formula	space group	case	measured	method	remark	electron affinity χ [eV]
Tl3AsSe3	R3m	(11-20) surface, 14.7 Å film	-	HSE06@PBE	-	3.4
monoclinic NaLiZnO2 (sodium lithium zinc oxide)	C2/m	(100) surface plane, 10.5 Å thin film	-	HISS	-	1.4
orthorhombic Ca2CdSb2 (calcium cadmium antimonide)	Pnma	(001) surface plane, 8.7 Å thin film	-	HSE03	-	2.5
(100)-oriented orthorhombic In4AlAs2Sb3 surface	Imm2	4.4 Å thin film	-	LDA	-	3.9
(010)-oriented monoclinic LaSbP2 surface	Cm	15.9 Å thin film	-	r²SCAN	-	4.3
CrSbS3	Pnma	(001) surface, 6.3 Å film	-	GGA-PBEsol	-	4.1
(001)-oriented monoclinic ordered Ge0.5Si0.5O2 surface	P21/c	9.4 Å thin film	-	HSE06@PBE	-	3.9
(010)-oriented α-lead dioxide surface	Pbcn	8.9 Å thin film	-	GGA-PBEsol	-	7.0
trigonal Tl2CrF6 (thallium chromium fluoride)	P-3m1	(10-11) surface plane, 10.4 Å thin film	-	HSE	-	6.2
monoclinic Cu2HfSe3 (copper hafnium selenide)	P21/m	ultrathin sheet, 2-layer slab	-	LDA	-	4.7
Ge2SSe	Pmc21	sheet, 3 layers	-	HSE06@PBE	doubtful	3.5
α-tin monoxide	P4/nmm	ultrathin sheet, 3-layer slab	SnO (P4/nmm): electron affinity = 3.8 eV (printed film about 4 nm thick, UPS)	LDA	-	4.0
(10-10)-oriented hexagonal strontium telluride surface	P63/mmc	8.0 Å thin film	SrTe (Fm-3m): electron affinity = 2.4 eV (temperature dependence of conductivity and thermionic emission)	LDA	-	3.4
TeSe5	C2	(100) surface, 21.1 Å film	-	HSE06@PBE	-	4.8
HfSnS4	Pmc21	sheet, 1 layer	-	r2SCAN+D3(BJ)	-	6.2
B7N4P3	Cm	sheet, 2 layers	-	TASK	doubtful	2.6
tetragonal Fr2RbNbTe4 (francium rubidium niobium telluride)	I-42m	(100) surface plane, 13.8 Å thin film	-	HSE	doubtful: the cells may differ in a second way, such as a distortion that only some of them made, so their differences needn't come from the stated change	3.4
Rb2NaRuF6	Fm-3m	(110) surface, 12.0 Å film	-	HSE	-	3.4
InSbSeTe2	-	ultrathin sheet	-	HSE	doubtful	4.8
(11-20)-oriented rhombohedral CdZn3Se2Te2 surface	R3m	8.4 Å thin film	-	GGA-PBEsol	-	3.8
hexagonal LiBa2CuP2 (lithium barium copper phosphide)	P-6m2	(11-20) surface plane, 8.6 Å thin film	-	GGA-PBEsol	-	2.1
(110)-oriented monoclinic Tl2RuCl2Br4 surface	C2/m	22.6 Å thin film	-	HSE	doubtful: this k-mesh is coarse for a metal	5.6
Ge8SeS3Te4	-	ultrathin sheet	-	r²SCAN	doubtful	3.5
(100)-oriented orthorhombic Rb2PdN2O4Cl2 surface	Cmce	7.6 Å thin film	-	HSE	-	2.6
CdAt2	-	neutral At-on-Cd antisite in a sheet, 36-atom cell	-	GGA-PBEsol	-	4.8
K2CdGeO4	I-4	(100) surface, 14.7 Å film	-	HISS	-	2.8
(100)-oriented tetragonal Ag2AlBO4 surface	I-4	9.6 Å thin film	-	r2SCAN+rVV10	-	4.3
(11-20)-oriented trigonal SrAg2SeTe surface	P3m1	4.5 Å thin film	-	HSE	-	2.8
PbZnTe2 (lead zinc telluride)	-	V_Te^{0} defect (next to 3 Pb) in a sheet, 36-atom simulation cell	-	HSE	doubtful	4.5
(11-20)-oriented rhombohedral AlBN2 surface	R3m	8.5 Å thin film	-	LDA	-	2.9
KLi2SbSe4	I-42m	(100) surface, 10.5 Å film	-	HSE12	-	3.8
monoclinic K2SnBr4 (potassium tin bromide)	C2/m	(110) surface plane, 8.1 Å thin film	-	LDA	-	3.2